Calculated properties

When MnFeSe2 (Pna21) is calculated with r2SCAN+rVV10, the magnetic moment per atom is 0.2 μ_B/atom. We ran r2SCAN meta-GGA on Y5Pt3Hg2Pb5 (I-4m2) and found that its magnetic moment per atom is 0.0 μ_B/atom. We ran DFT (PBEsol) on Li4SnS4 (lithium orthothiostannate) (P-421c) and found that its magnetic moment per atom is 0.0 μ_B/atom. When Fe5SiB2 (I4/mcm) is calculated with DFT (PBE), the magnetic moment per atom is 1.1 μ_B/atom. In experiments on it, the saturation moment per atom is 1.133 μB (tetragonal Cr5B3 type, ceramic, 5 K, SQUID magnetometry). We ran r2SCAN meta-GGA on Sc6ZnAlO2 (Fm-3m) and found that its magnetic moment per atom is 0.0 μ_B/atom. When K2HgIn2O5 (P-1) is calculated with r2SCAN meta-GGA, the magnetic moment per atom is 0.0 μ_B/atom. When Li2SrAs2 (P21/m) is calculated with r2SCAN+rVV10, the magnetic moment per atom is 0.0 μ_B/atom. When HfTaSi (P-62m) is calculated with r2SCAN meta-GGA, the magnetic moment per atom is 0.0 μ_B/atom. We ran r2SCAN+rVV10 on CsFe2Se3 (Cmcm) and found that its magnetic moment per atom is 0.0 μ_B/atom. We ran r2SCAN+U+rVV10 on RbFeCl4 (rubidium tetrachloroferrate(III)) (P21) and found that its magnetic moment per atom is 0.0 μ_B/atom. We ran r2SCAN meta-GGA on Na2Pb2Si2O9 (Cmcm) and found that its magnetic moment per atom is 0.0 μ_B/atom. We ran r2SCAN meta-GGA on Nb2Ni3Al (R-3m) and found that its magnetic moment per atom is 0.4 μ_B/atom.